PET-OMat-S (machine-learned potential) gives Zr$_{6}$TiN$_{7}$ (zirconium titanium nitride) (R$\bar{3}$m) (+1% biaxial strain in the (0001) plane) a cell volume per atom of 11.9 A^3/atom. DFT (LDA) gives isoferroplatinum (Pt$_{3}$Fe) (remark: not the ground state) a D(E) averaged from about 0.2 eV below to about 0.2 eV above E$_{F}$ of 1.279 states/eV per atom, an average v$_{F}$ of 2.889 10⁵ m/s, a spin polarization around the Fermi energy of -38.52 % and a largest on-site spin moment of 3.163 Bohr magnetons. Measurements on Pt3Fe (Pm-3m) find an ordered moment of 3.3 μB (Cu3Au type, for Fe, atomically ordered, neutron diffraction). DFT-PBE gives BaSc$_{2}$ZrO$_{6}$ (barium scandium zirconium oxide) (P2$_{1}$/c) a conduction-band effective mass of 1.12 m_e. SevenNet-0 (machine-learned potential) predicts that rock-salt cesium fluoride has a cell volume per atom of 28.7 A^3/atom. When CsF (Fm-3m) is measured, the volume is 27.11 Å³/atom (diffraction). DFT-PBEsol gives intermetallic InAl$_{2}$ (I4/mmm) (at 12 GPa) a relative volume variation of -12.98 %. PBE+D3(BJ) predicts that Ga$_{2}$TeSe (R3m) (+1% biaxial strain in the (0001) plane) has a calculated smallest direct gap of 0.250 eV. In the lab, GaTe0.5Se0.5 (alloy, monoclinic, C2/m) shows a band gap of 1.8 eV (nanostructure, photoluminescence). PET-OMAD-S+D3(BJ) (machine-learned potential) gives InGa$_{3}$SeS$_{3}$ (P3m1) a heat of formation of -0.62 eV/atom. MACE-MPA-0 (machine-learned potential) predicts that Al$_{3}$PAsSb (Cm) has a lowest ω$_{opt}$(Γ) (< 0 if imaginary) of 84.19 cm⁻¹. DFT-PBEsol gives Mg$_{3}$Al$_{2}$O$_{6}$ (magnesium aluminum oxide) (R3m) (+0.8% biaxial strain in the (0001) plane) a conduction-band effective mass of 0.34 m_e. PET-MAD-S 1.6 (machine-learned potential) predicts that BSnN$_{2}$Cl (I$\bar{4}$m2) (remark: without LO-TO splitting) has a maximum zone-center phonon frequency (no LO-TO splitting) of 1592 cm⁻¹. PBEsol+D3 predicts that Al$_{3}$SbAs$_{2}$ (P3m1) (-3% biaxial strain in the (0001) plane) has a cell volume per atom of 23.5 A^3/atom. DFT-PBEsol gives L10 iron palladium (P4/mmm) a heat of formation of -0.03 eV/atom. AM05 gives intermetallic PtPd (R$\bar{3}$m) (on the lattice of FePd) a D(E) averaged from about 0.2 eV below to about 0.2 eV above E$_{F}$ of 1.656 states/eV per atom and an average v$_{F}$ of 3.831 10⁵ m/s. DFT-PBE predicts that CrMoO$_{6}$ (chromium molybdenum oxide) (P4mm) (on the lattice of WMoO6) (remark: doubtful; without LO-TO splitting) has a maximum zone-center phonon frequency (no LO-TO splitting) of 990 cm⁻¹. DFT-PBEsol gives Cd4SeTe3 (Cm) (Cm order with 46% unlike pairs) a mass density of 5.791 g cm⁻³, a mean nearest-neighbour (NN) spacing of 2.720 angstrom, a lattice parameter a of 14.80 angstrom, a unit-cell edge length b of 9.030 angstrom, a length of lattice vector c of 10.77 angstrom and a conventional unit-cell parameter β of 133.4 °. MACE-MPA-0 (machine-learned potential) gives Ga2AlN3 (P3m1) (-1.5% biaxial strain in the (0001) plane) an E$_{strain}$ of 6.596 meV atom⁻¹ and a mean biaxial stress (tension positive) of -6.383 GPa. r2SCAN+D3(BJ) predicts that zirconium tetraiodide (P2/c) (at 6 GPa) has a cell volume per atom of 32.7 A^3/atom. DFT-PBEsol predicts that CsCl-type TiRu (at 4 GPa) has a D(E) averaged from about 0.2 eV below to about 0.2 eV above E$_{F}$ of 0.262 states/eV per atom, an average v$_{F}$ of 7.043 10⁵ m/s and a melting point of 2645 K. Experimentally, TiRu (CsCl, Pm-3m) at ambient pressure has a melting point of 2130 °C (congruent). revPBE predicts that ZrTiN$_{2}$ (zirconium titanium nitride) (R$\bar{3}$m) has a D(E) averaged from about 0.2 eV below to about 0.2 eV above E$_{F}$ of 0.414 states/eV per atom and an average v$_{F}$ of 6.491 10⁵ m/s. PET-OMAD-S (machine-learned potential) predicts that MoN (P63mc) has an energy relative to the NiAs-type phase of 308.3 meV atom⁻¹. rev-vdW-DF2 gives alpha-selenium monobromide (remark: doubtful) a harmonic mean of the directional hole effective masses of 1.347 m_e. RPBE gives MgSiN2 (P3m1) (+1.5% biaxial strain in the (0001) plane) an E$_{strain}$ of 5.147 meV atom⁻¹ and a mean biaxial stress (tension positive) of 4.857 GPa. PET-OMat-S (machine-learned potential) predicts that intermetallic Li$_{2}$AuSn (F$\bar{4}$3m) (at 6 GPa) has a cell volume per atom of 16.0 A^3/atom. Experiment gives Li2AuSn (F-43m) at ambient pressure a volume of 16.68 Å³/atom (diffraction). GW (G₀W₀@PBE) gives wurtzite magnesium selenide (P6$_{3}$mc) a calculated energy gap of 4.05 eV. As measured, MgSe (zincblende, F-43m) has a band gap of 4.0 eV. DFT (r2SCAN) predicts that ScNbO4 (P-4m2) (remark: doubtful: it includes the strain energy of another functional's geometry) has a heat of formation of -3.27 eV/atom. rSCAN gives molybdenum (+1.6% biaxial strain in the (001) plane) a D(E) averaged from about 0.2 eV below to about 0.2 eV above E$_{F}$ of 0.583 states/eV per atom, an average v$_{F}$ of 8.137 10⁵ m/s, an E$_{strain}$ of 13.77 meV atom⁻¹ and a mean biaxial stress (tension positive) of 8.382 GPa. DFT-PBEsol gives CsKY$_{2}$Cd$_{2}$N$_{4}$ (I$\bar{4}$2m) a cell volume per atom of 23.1 A^3/atom. SevenNet-0 (machine-learned potential) gives intermetallic FePtPdNi (Pmmm) (-3.6% biaxial strain in the (010) plane, other dimensions held) an E$_{strain}$ of 36.99 meV atom⁻¹ and a mean biaxial stress (tension positive) of -13.67 GPa. GFN1-xTB (tight binding) predicts that GeSi$_{5}$ (P3m1) has a G$_{H}$ of 43.97 GPa, an isotropic Young's modulus in the Voigt–Reuss–Hill (VRH) scheme of 112.1 GPa, a second-order elastic constant C$_{11}$ of 148.6 GPa, a second-order elastic constant C$_{12}$ of 54.19 GPa, a second-order elastic constant C$_{13}$ of 46.42 GPa and a second-order elastic constant C$_{33}$ of 155.9 GPa. DFT-PBEsol gives 4H-copper a cell volume per atom of 11.4 A^3/atom. Measurements on Cu (Fm-3m) find a volume of 11.83 Å³/atom (diffraction). DFT-PBE predicts that PbMgSeTe (R3m) has a Debye temperature from elastic constants of 207.3 K. revPBE+D3(BJ) gives PdF2-type magnesium fluoride a cell volume per atom of 10.6 A^3/atom. Experiment gives MgF2 (P42/mnm) a volume of 10.73 Å³/atom (diffraction).